{"compound": "BaLaCu₂O₆", "space_group": "P4/mmm, tetragonal", "method": "GGA-PBE", "remark": "without LO-TO splitting", "ω_max(Γ) [1/cm]": 502}
{"compound": "BaCuSF", "space_group": "P4/nmm", "method": "WC", "atomic volume [A^3/atom]": 18.3}
{"compound": "CrFePt2", "space_group": "Pmmm", "method": "PET-OMat-S (machine-learned potential)", "atomic volume [A^3/atom]": 13.4}
{"compound": "HgBe₇Te₈", "space_group": "Pm, monoclinic", "method": "SevenNet-0 (machine-learned potential)", "lowest optical-branch frequency at the BZ center (negative for an imaginary mode) [1/cm]": 26.98}
{"compound": "InI3", "system": "sheet", "method": "HSE06+D3(BJ)", "calculated Eg [eV]": 2.77}
{"compound": "MnTiO2Br2", "space_group": "Pmm2", "system": "+2% uniaxial strain along [100], other dimensions held", "method": "rev-vdW-DF2", "highest spin magnetic moment among all atomic sites [Bohr magnetons]": 4.314, "strain energy [meV per atom]": 2.832, "σ_uniaxial (tensile > 0) [GPa]": 2.564}
{"compound": "MgCdGeSiO₆", "space_group": "R3, rhombohedral", "system": "(0001) biaxial strain, ε = +1.5%", "method": "GGA-PBEsol", "direction-averaged hole mass mh (harmonic mean) [mₑ]": 2.052, "strain energy [meV per atom]": 5.982, "mean in-plane normal stress in the tension-positive convention [GPa]": 6.531}
{"compound": "zincospiroffite (Zn₂Te₃O₈)", "system": "(001) biaxial strain, ε = +1%", "method": "PET-OMat-S (machine-learned potential)", "atomic volume [A^3/atom]": 15.9, "measured": "unstrained Zn2Te3O8 (C2/c): volume = 14.82 Å³/atom (diffraction)"}
{"compound": "Ba₂PbAs₂", "space_group": "Cmc2₁, orthorhombic", "method": "MACE-MPA-0 (machine-learned potential)", "isotropic shear modulus μ (Hill approximation) [GPa]": 14.38, "aggregate Young's modulus Y (VRH) [GPa]": 37.38, "νH": 0.300, "longitudinal sound velocity vl (polycrystalline) [km/s]": 2.904, "vt (polycrystal) [km/s]": 1.552, "Debye temperature derived from elastic moduli [K]": 157.5}
{"compound": "WMoS₃Se", "system": "two-dimensional crystal", "method": "DFT-LDA", "remark": "doubtful", "EA [eV]": 4.49}
{"compound": "hieratite (potassium fluorosilicate)", "system": "(001) biaxial strain, ε = +3%", "method": "PET-OMat-S (machine-learned potential)", "atomic volume [A^3/atom]": 16.1, "measured": "unstrained K2SiF6 (Fm-3m): volume = 14.47 Å³/atom (diffraction)"}
{"compound": "SnC₁₁", "space_group": "P6̄m2, hexagonal", "method": "DFT-LDA", "remark": "doubtful: it includes the strain energy of another functional's geometry", "heat of formation [eV/atom]": 1.87}
{"compound": "alpha-BiBO", "method": "MACE-MPA-0 (machine-learned potential)", "heat of formation [eV/atom]": -2.33}
{"compound": "Fe7Co4Mn3", "space_group": "P4/mmm", "method": "WC", "electronic DOS in a window of about ±0.4 eV centered on the Fermi energy [states/eV per atom]": 1.036, "electron spin polarization in an energy window around EF [%]": 5.59, "highest spin magnetic moment among all atomic sites [Bohr magnetons]": 2.789}
{"compound": "Sn2SbNbO6", "space_group": "Pmm2", "method": "rev-vdW-DF2", "atomic volume [A^3/atom]": 16.0}
{"compound": "ScMnNi₂P₂", "space_group": "Pmn2₁, orthorhombic", "system": "(001) biaxial strain, ε = +1%", "method": "GGA-PBEsol", "total magnetic moment per atom [μB/atom]": 0.55}
{"compound": "MgFBr", "space_group": "P6₃/mmc, hexagonal", "system": "-1.2% [11̄00] uniaxial strain", "method": "LAK", "direction-averaged hole mass mh (harmonic mean) [mₑ]": 1.585, "strain energy [meV per atom]": 0.075, "σ_uniaxial (tensile > 0) [GPa]": -0.030}
{"compound": "HfVMo₂", "space_group": "P2/m, monoclinic", "method": "GGA-PBEsol", "atomic volume [A^3/atom]": 15.9}
{"compound": "Sn₂Pd₃Ge", "space_group": "R3̄m, rhombohedral", "method": "SevenNet-0 (machine-learned potential)", "heat of formation [eV/atom]": -0.36}
{"compound": "CoAl (cobalt aluminide)", "space_group": "P2₁3, cubic", "system": "(111) biaxial strain, ε = +1.2%", "method": "GGA-PBEsol", "lattice constant a [angstrom]": 4.566, "ρ_calc [g/cm^3]": 5.995, "nearest-neighbor distance averaged over all atoms [angstrom]": 2.371, "shortest Al nearest-neighbour distance [angstrom]": 2.353, "longest Al–X distance (X = first-shell neighbor) [angstrom]": 2.853, "out-of-plane strain normal to (111) [%]": -0.975, "measured": "unstrained CoAl (Pm-3m): density = 6.04 g/cm³ (given as specific gravity)"}
{"compound": "Co3Fe", "space_group": "Pm-3m", "method": "SevenNet-0 (machine-learned potential)", "longitudinal sound velocity vl (polycrystalline) [km/s]": 5.519, "vt (polycrystal) [km/s]": 2.338, "Debye temperature derived from elastic moduli [K]": 351.8}
{"compound": "HfSn₃S₈", "space_group": "P4̄m2, tetragonal", "system": "6 GPa", "method": "PBE+D3(BJ)", "atomic volume [A^3/atom]": 20.3}
{"compound": "In₂B₂N₃P", "space_group": "Cm, monoclinic", "method": "GGA-PBE", "lattice constant a [angstrom]": 12.06, "b lattice parameter [angstrom]": 3.305, "unit-cell parameter c [angstrom]": 5.534, "ρ_calc [g/cm^3]": 5.406, "nearest-neighbor distance averaged over all atoms [angstrom]": 1.748, "lattice angle β of the conventional cell [°]": 115.5}
{"compound": "CuGaO₂ (copper gallium oxide)", "space_group": "P4mm, tetragonal", "method": "DFT-LDA", "remark": "doubtful: it includes the strain energy of another functional's geometry", "heat of formation [eV/atom]": -0.94}